Simulation summary

compound  space group  functional  formation enthalpy [eV per atom]  experimental value
FeCu2I4  I-42m, no. 121  r²SCAN+U  -0.29  -
orthorhombic CsPbBr3  Pnma  r²SCAN+rVV10  -1.48  -
CoAgF3  Imma, no. 74  r²SCAN  -1.81  -
In3Hf4  P6/mmm, no. 191  r²SCAN  -0.22  -
Os2Zr2Ba3O12  P-4m2, no. 115  r²SCAN  -2.68  -
NaMn2SbTe  P4/nmm  r²SCAN+rVV10  -0.52  -
AlPrCaO4  I4mm, no. 107  r²SCAN  -3.46  -
zircon-type HfSiO4  -  PBE0  -3.32  formation enthalpy = -2050 kJ/mol (powder, 298 K, drop solution calorimetry)